DFT results

At the LC-ωPBE level, In$_2$AlAsSb$_2$ in P3m1 (+2% (0001) biaxial strain) shows a calculated smallest direct gap of 4.510 eV, an energy relative to the unstrained cell of 9.810 meV/atom and a mean in-plane stress, positive in tension of 2.637 GPa. At the HSEsol+SOC level, Mg$_2$Cd$_2$HgTe$_5$ in R3m (-1.2% (0001) biaxial strain) shows a calculated smallest direct gap of 1.034 eV, an energy relative to the unstrained cell of 2.281 meV/atom and a mean in-plane stress, positive in tension of -0.919 GPa. At the SCAN+rVV10 level, B4 ZnO ([0001], [1$\bar{1}$00] shear strain component = +2.25%) (remark: doubtful: the cell isn't fully relaxed) shows a calculated smallest direct gap of 1.129 eV. Experimentally, unstrained ZnO (P63mc) has a band gap of 3.37 eV (300 K). According to HSE06+D3(BJ), SbNTe in P2$_1$/c (+1% (001) biaxial strain) (remark: doubtful: the cells may differ in a second way, such as a distortion that only some of them made, so their differences needn't come from the stated change) has a calculated smallest direct gap of 1.298 eV. According to HSE06, RbSnSb in R3m (at the lattice parameters of RbSnAs) has a calculated smallest direct gap of 1.627 eV. According to HISS, Mg2Zn3S2Se3 in R3m has a calculated smallest direct gap of 3.245 eV. According to rVV10, NaAlO2 in I-42d has a calculated smallest direct gap of 4.036 eV. At the SCAN+rVV10 level, InGaAl2N4 in R3m (-3.6% biaxial strain in the (0001) plane) shows a calculated smallest direct gap of 1.138 eV. According to AM05, CdBe$_4$S$_2$Se$_3$ in Imm2 has a calculated smallest direct gap of 2.165 eV. According to B1WC, chalcopyrite CdGeAs$_2$ ([001], [110] shear strain component = +3.6%) has a calculated smallest direct gap of 0.362 eV. Measurements on unstrained CdGeAs2 (I-42d) find a band gap of 0.57 eV. At the r2SCAN level, BeZnGe$_2$As$_4$ in I$\bar{4}$ ([100], [001] shear strain component = +2.25%) shows a calculated smallest direct gap of 1.093 eV. According to HSE06, LaGaOSe$_2$ in Pca2$_1$ has a calculated smallest direct gap of 2.607 eV. At the HSE03 level, InSiTe3 in P-31m (+2.4% biaxial strain in the (0001) plane, other dimensions held) shows a calculated smallest direct gap of 1.164 eV. According to r2SCANh, MgTe in Fm$\bar{3}$m (+1.5% biaxial strain parallel to (001), zero out-of-plane strain) has a calculated smallest direct gap of 3.163 eV. When unstrained MgTe (F-43m) is measured, the band gap is 3.5 eV (quoted in the Experimental column of Table 1). According to vdW-DF-cx, ScAs3Se6 in R3m has a calculated smallest direct gap of 0.564 eV. According to DD-r2SCANH, CaNiF$_6$ in R$\bar{3}$ (uniaxial strain ∥ [1$\bar{1}$00]: +1.5%) has a calculated smallest direct gap of 6.774 eV. According to PBEsol, Cd$_2$Be$_4$S$_3$Se$_3$ in P3m1 has a calculated smallest direct gap of 2.032 eV. According to HSE06, Pb$_3$MoO$_6$ in R$\bar{3}$ (at the lattice parameters of Ca$_3$MoO$_6$) has a calculated smallest direct gap of 1.904 eV. At the PBEsol level, Sr2GeSe4 in P21/m shows a calculated smallest direct gap of 1.242 eV. In experiments on Sr2GeSe4 (Ama2), the band gap is 2.0 eV (optical). According to MGGAC, KNaTa$_2$O$_6$ in Fm$\bar{3}$m has a calculated smallest direct gap of 2.848 eV. At the OFR2 level, PbCd3SSe3 in Pmm2 shows a calculated smallest direct gap of 1.582 eV. At the HSE06 level, Hf$_2$SnPtS$_8$ in P3m1 shows a calculated smallest direct gap of 2.267 eV. According to HSE06, CsKLi$_2$ZrSe$_4$ in P2 has a calculated smallest direct gap of 3.434 eV. At the LAK level, RbNaTl$_2$BrCl$_3$ in Pm shows a calculated smallest direct gap of 3.821 eV. At the DSH level, GaSiO3 in P-31m (+0.75% shear strain between [0001] and [11-20]) shows a calculated smallest direct gap of 6.998 eV. At the HSE06 level, BeCd$_4$S$_5$ in I$\bar{4}$ shows a calculated smallest direct gap of 2.598 eV. At the GW (G0W0 from r2SCAN) level, Ba$_6$S$_5$Te in C2/m shows a calculated smallest direct gap of 3.495 eV. At the r2SCAN level, ilmenite-type MgSiO$_3$ ([11$\bar{2}$0], [0001] shear strain component = +2.25%) shows a calculated smallest direct gap of 7.203 eV. In the lab, unstrained MgSiO3 (enstatite, Pbca) shows a band gap of 8.8 eV (300 K, normal-incidence specular reflectance). At the evGW0@r2SCAN level, SrZrF$_6$ in Fm$\bar{3}$m shows a calculated smallest direct gap of 11.41 eV. According to HSE06+D3, ZrSnSSe$_3$ in P3m1 (at p = 1 GPa) has a calculated smallest direct gap of 1.679 eV. According to TASK, In$_2$AlP$_2$As in Cm (at p = 1.5 GPa) has a calculated smallest direct gap of 2.158 eV. According to HISS, ScNbO$_4$ in I4$_1$/a (at the lattice parameters of LuNbO$_4$) has a calculated smallest direct gap of 5.967 eV. In the lab, unstrained ScNbO4 (monoclinic wolframite-type, P2/c) shows a band gap of 4.8 eV (powder, UV-vis diffuse reflectance).